Computed values

## Sc5As4Se [C2/m], Sb substituting for As (site 2 of 2), 1 in 12
r²SCAN results
cell length a: 6.733 Å
unit cell dimension b: 19.46 Å
unit cell dimension c: 3.891 Å
average bond length at the dopant site (6 nearest neighbors): 2.837 Å
relative change in mean atomic volume: 1.574 %

## ZrTaC [C2/m]
r²SCAN results
cell length a: 11.59 Å
unit cell dimension b: 3.203 Å
unit cell dimension c: 5.602 Å
mass per unit volume: 10.23 g/cm3
mean nearest-neighbor separation: 2.211 Å
conventional unit-cell parameter β: 117.5 °

## KLiTlSb [R3m]
HSE results
cell length a: 4.733 Å
unit cell dimension c: 20.38 Å
mass per unit volume: 4.691 g/cm3
mean nearest-neighbor separation: 3.083 Å
minimum distance between any two atoms: 2.734 Å

## Zr3Te [P4/mmm], Se substituting for Te, 1 in 8
r²SCAN results
cell length a: 3.726 Å
unit cell dimension c: 6.438 Å
average bond length at the dopant site (10 nearest neighbors): 3.055 Å
relative change in mean atomic volume: -0.928 %

## CdCN<sub>2</sub> [R-3m]
GGA-PBEsol results
cell length a: 3.527 Å
unit cell dimension c: 14.50 Å
expt.: a = 3.532, c = 14.555 Å (diffraction)

## ZnIn<sub>3</sub>AsSe<sub>4</sub> [P1]
HSE results
cell length a: 5.889 Å
unit cell dimension b: 7.180 Å
unit cell dimension c: 7.215 Å

## beta′-Mg<sub>9</sub>Si<sub>5</sub>, Sb<sub>Si</sub> defect (site 1 of 3), 1 in 10
r²SCAN results
cell length a: 7.148 Å
unit cell dimension c: 12.52 Å
average bond length at the dopant site (9 nearest neighbors): 2.989 Å
relative change in mean atomic volume: 2.086 %

## α-AgAlO<sub>2</sub>, Co<sub>Al</sub> defect, 1 in 16
HSE results
cell length a: 2.886 Å
unit cell dimension c: 18.33 Å
average bond length at the dopant site (6 nearest neighbors): 1.923 Å
relative change in mean atomic volume: -0.113 %

## Hf6In2N [P-3m1]
r²SCAN results
cell length a: 6.286 Å
unit cell dimension c: 5.130 Å
mass per unit volume: 12.43 g/cm3
mean nearest-neighbor separation: 2.437 Å
minimum distance between any two atoms: 2.237 Å

## SrGa<sub>4</sub>O<sub>7</sub> [C2/c], As<sub>O</sub> defect (site 4 of 4), 1 in 14
r²SCAN results
cell length a: 13.87 Å
unit cell dimension b: 9.365 Å
unit cell dimension c: 5.728 Å
average bond length at the dopant site (3 nearest neighbors): 2.502 Å
relative change in mean atomic volume: 4.120 %

## RuSn<sub>2</sub> [I4/mcm], Cd<sub>Ru</sub> defect, 1 in 8
r²SCAN results
cell length a: 6.488 Å
unit cell dimension c: 5.745 Å
average bond length at the dopant site (10 nearest neighbors): 2.933 Å
relative change in mean atomic volume: 2.918 %

## SnGeO<sub>4</sub> [Cmmm], Se<sub>O</sub> defect (next to 2 Ge and 1 Sn), 1 in 16
r²SCAN results
cell length a: 6.457 Å
unit cell dimension b: 6.860 Å
unit cell dimension c: 3.100 Å
average bond length at the dopant site (3 nearest neighbors): 2.366 Å
relative change in mean atomic volume: 7.256 %

## Sc<sub>3</sub>AsS<sub>2</sub> [P-3m1]
r²SCAN results
cell length a: 3.752 Å
unit cell dimension c: 9.164 Å

## ZrNbNiP [P21/m]
r²SCAN results
cell length a: 5.148 Å
unit cell dimension b: 3.567 Å
unit cell dimension c: 7.214 Å

## InCdBr3 [Pnma], Se substituting for Br (2-fold site), 1 in 24
HSE results
cell length a: 9.949 Å
unit cell dimension b: 4.141 Å
unit cell dimension c: 15.68 Å
average bond length at the dopant site (2 nearest neighbors): 2.660 Å
relative change in mean atomic volume: -0.002 %

## GdMnSi [P4/nmm]
GGA-PBEsol results
cell length a: 3.904 Å
unit cell dimension c: 7.059 Å
expt.: a = 4.009, c = 7.183 Å (PbFCl type)

## Ba<sub>2</sub>ZrPdO<sub>6</sub> [Fm-3m]
r²SCAN results
cell length a: 8.191 Å

## GeSi<sub>5</sub>C<sub>6</sub> [Cm], Al<sub>Si</sub> defect (site 4 of 5), 4% Al
r2SCAN+D3(BJ) results
cell length a: 10.99 Å
unit cell dimension b: 3.038 Å
unit cell dimension c: 9.601 Å
average bond length at the dopant site (4 nearest neighbors): 1.970 Å
relative change in mean atomic volume: 0.543 %

## TaNi<sub>5</sub> [P-1]
r²SCAN results
cell length a: 3.543 Å
unit cell dimension b: 4.410 Å
unit cell dimension c: 5.109 Å
mass per unit volume: 11.41 g/cm3
mean nearest-neighbor separation: 2.489 Å
mean separation ⟨d⟩ between tantalum and its 12 closest neighbors: 2.551 Å

## Zr3Nb2MoN6 [P3m1]
r²SCAN results
cell length a: 3.053 Å
unit cell dimension c: 16.65 Å

## Ti3TaC2 [R-3m], B substituting for C (next to 6 Ti), 1 in 8
r²SCAN results
cell length a: 6.217 Å
unit cell dimension c: 14.47 Å
average bond length at the dopant site (6 nearest neighbors): 2.159 Å
relative change in mean atomic volume: 0.644 %

## SrLa3Mg2 [P4/mmm]
r²SCAN results
cell length a: 4.026 Å
unit cell dimension c: 13.49 Å
mass per unit volume: 4.198 g/cm3
mean nearest-neighbor separation: 3.519 Å
mean separation ⟨d⟩ between magnesium and its 13 closest neighbors: 3.636 Å

## Na<sub>2</sub>ZnGeO<sub>4</sub> [Pc], N<sub>O</sub> defect (site 1 of 4), 1 in 16
HSE results
cell length a: 5.407 Å
unit cell dimension b: 5.625 Å
unit cell dimension c: 8.914 Å
average bond length at the dopant site (2 nearest neighbors): 1.898 Å
relative change in mean atomic volume: 0.866 %

## Ru<sub>2</sub>CoNi<sub>2</sub>Al<sub>5</sub> [P4mm]
r²SCAN results
cell length a: 2.948 Å
unit cell dimension c: 14.19 Å
mass per unit volume: 6.912 g/cm3
mean nearest-neighbor separation: 2.513 Å
minimum distance between any two atoms: 2.470 Å

## LaYAl<sub>2</sub> [P4/mmm], Cd<sub>Al</sub> defect, 1 in 16
r²SCAN results
cell length a: 3.722 Å
unit cell dimension c: 7.408 Å
average bond length at the dopant site (13 nearest neighbors): 3.396 Å
relative change in mean atomic volume: 0.724 %

## Ta<sub>15</sub>Nb [Cmmm], Mo<sub>Ta</sub> defect (site 2 of 7), 1 in 45
r²SCAN results
cell length a: 6.637 Å
unit cell dimension b: 9.301 Å
unit cell dimension c: 9.339 Å
average bond length at the dopant site (8 nearest neighbors): 2.802 Å
relative change in mean atomic volume: -0.339 %

## delta-AuSn [P6<sub>3</sub>/mmc]
r²SCAN results
cell length a: 4.360 Å
unit cell dimension c: 5.598 Å
expt.: a = 4.323, c = 5.517 Å (δ)

## InSnSe<sub>3</sub> [P-31m]
HSE06+D3 results
cell length a: 6.772 Å
unit cell dimension c: 7.120 Å
mass per unit volume: 5.525 g/cm3
mean nearest-neighbor separation: 2.592 Å
average layer-to-layer distance: 7.120 Å

## Zr<sub>6</sub>CuTe<sub>2</sub> [P31m]
r²SCAN results
cell length a: 7.656 Å
unit cell dimension c: 3.815 Å

## Mg<sub>2</sub>CuGa<sub>8</sub> [Cmmm], In<sub>Ga</sub> defect (site 1 of 3), 1 in 24
r²SCAN results
cell length a: 5.915 Å
unit cell dimension b: 5.983 Å
unit cell dimension c: 10.94 Å
average bond length at the dopant site (12 nearest neighbors): 3.048 Å
relative change in mean atomic volume: 1.718 %

## Ba<sub>2</sub>CaSnTe<sub>4</sub> [P2/m]
HSE results
cell length a: 8.225 Å
unit cell dimension b: 4.740 Å
unit cell dimension c: 8.240 Å
mass per unit volume: 5.171 g/cm3
mean nearest-neighbor separation: 3.305 Å
mean separation ⟨d⟩ between tin and its 6 closest neighbors: 3.255 Å

## Ni2In3 [P-3m1], Sc substituting for Ni, 5.56% Sc
r²SCAN results
cell length a: 4.428 Å
unit cell dimension c: 5.312 Å
average bond length at the dopant site (11 nearest neighbors): 2.865 Å
relative change in mean atomic volume: 2.564 %